With HISS, we obtain for SnGe3Pb6 (I-4m2) a volume per atom of 34.2 Å³/atom.
With MACE-MPA-0 (machine-learned potential), we obtain for MnAu5 (P-62m) (at 9 GPa) a volume per atom of 16.7 Å³/atom.
With DFT (PBEsol), we obtain for Mg2ZnC3N6 (C2/m) (at 16 GPa) a volume per atom of 9.2 Å³/atom.
With PET-MAD-S 1.6+D3(BJ) (machine-learned potential), we obtain for FrK4Br5 (Immm) a volume per atom of 38.6 Å³/atom.
Calculations on Ir2Pt (I4/mmm) with r2SCAN+SOC yield a volume per atom of 14.6 Å³/atom.
With hybrid DFT (HSE06), we obtain for RuRhPt2Al4 (P4mm) a volume per atom of 13.7 Å³/atom.
With DFT (r2SCAN), we obtain for Mg3Zn2O5 (C2/m) a volume per atom of 9.5 Å³/atom.
With DFT (PBEsol), we obtain for HfTaVC2 (C2) (remark: doubtful: it relaxed to a cell whose proportions differ from the given one's by over 8%) a volume per atom of 12.8 Å³/atom.
Calculations on YGe2 (P21/m) with DFT (r2SCAN) yield a volume per atom of 21.5 Å³/atom.
With hybrid DFT (HSE06), we obtain for CrTiSi3C5 (P3m1) (-1% biaxial strain in the (0001) plane) a volume per atom of 10.9 Å³/atom.
With SevenNet-l3i5 (machine-learned potential), we obtain for SnGe3 (R-3m) ([11-20] axis strained uniaxially by +2%) a volume per atom of 26.7 Å³/atom.
Calculations on Ni3Ge (P63/mmc) with r2SCAN+rVV10 yield a volume per atom of 10.9 Å³/atom.
Calculations on FrYSe2 (R-3m) ([11-20] axis strained uniaxially by +1.6%) with r2SCAN+SOC yield a volume per atom of 33.7 Å³/atom.
Calculations on Pd2AgZn (Fm-3m) (at 12 GPa) with BEEF-vdW yield a volume per atom of 14.7 Å³/atom.
With DFT (r2SCAN), we obtain for La2C2N4ClF (Pm) a volume per atom of 15.3 Å³/atom.
Experimentally, unstrained V3Sn (Pm-3n) has a volume of 14.99 Å³/atom (diffraction). With DFT (r2SCAN), we obtain for A15 V3Sn (Pm-3n) (-0.5% biaxial strain in the (001) plane) a volume per atom of 14.9 Å³/atom.